Simulation summary

formula	space group	case	method	remark	result	measured
sodium lutetium sulfide (NaLuS2)	No. 166	+2.4% [1-100]/[11-20] shear strain	DFT (r2SCAN)	doubtful	electron band mass 0.51 m₀	-
Zr10AlPb6Sn	P-31m	+0.75% uniaxial strain along [11-20]	DFT-PBEsol	-	density of states within about 0.4 eV of the Fermi energy 0.610 states/eV per atom; elastic strain energy 0.645 meV/atom; uniaxial stress (+ tensile, − compressive) 1.269 GPa	-
SnSi2Ge3	No. 44	-1% axial strain in the [010] direction	MACE-MPA-0 (machine-learned potential)	-	elastic strain energy 0.657 meV/atom; uniaxial stress (+ tensile, − compressive) -0.883 GPa	-
Li6MgCl8	No. 225	biaxial ε_∥ = -2.25%, (110) plane	DFT (LDA)	-	cell volume per atom 16.1 A^3/atom	-
zinc-blende SiGe	-	-	PET-OMat-S (machine-learned potential)	-	bulk modulus K 72 GPa	-
HfZr2CN2	No. 156	+2.4% axial strain in the [0001] direction	DFT-PBEsol	-	cell volume per atom 12.1 A^3/atom	-
In3Ga2P5	No. 119	under uniaxial strain of +2.4% in the [100] direction, other dimensions fixed	HSE03	-	calculated energy band gap 1.15 eV	-
KBaNiO3	No. 64	-	PBE+U	-	calculated E_g sampled on the k-grid (possibly larger than the full-zone gap, set to 0 when less than 0.1 eV) 1.98 eV	-
WMoN2	No. 164	under an applied pressure of 8 GPa	DFT-PBE	-	change in cell volume -2.090 %	-
BiSbTe3	No. 160	-	PBE+D3(BJ)	-	second-order elastic constant C44 36.47 GPa	-
TiVO4	No. 14	-	WC	doubtful	density of states within about 0.4 eV of the Fermi energy 0.412 states/eV per atom; electron spin polarization in an energy window around E_F 79.82 %	-
platinum (Pt)	-	-	DFT (r2SCAN)	-	second-order elastic constant C44 57.72 GPa	C44 76.5 GPa (fcc)
Pb2HfTiO6	No. 99	-	revPBE	doubtful: it includes the strain energy of another functional's geometry	formation energy from the elements -2.27 eV/atom	-
W2MoS6	-	2D slab, biaxial strain ε_∥ = -0.5%	GFN1-xTB (tight binding)	-	electron band mass 0.50 m₀	-
purple plague (AuAl2)	No. 225	+1.5% axial strain in the [001] direction	PET-OMat-S (machine-learned potential)	-	cell volume per atom 18.5 A^3/atom	unstrained AuAl2 (Fm-3m): volume 18.00 Å³/atom (diffraction)
Cd5S3Se2	No. 160	-	PBEsol+D3	-	formation energy from the elements -0.63 eV/atom	-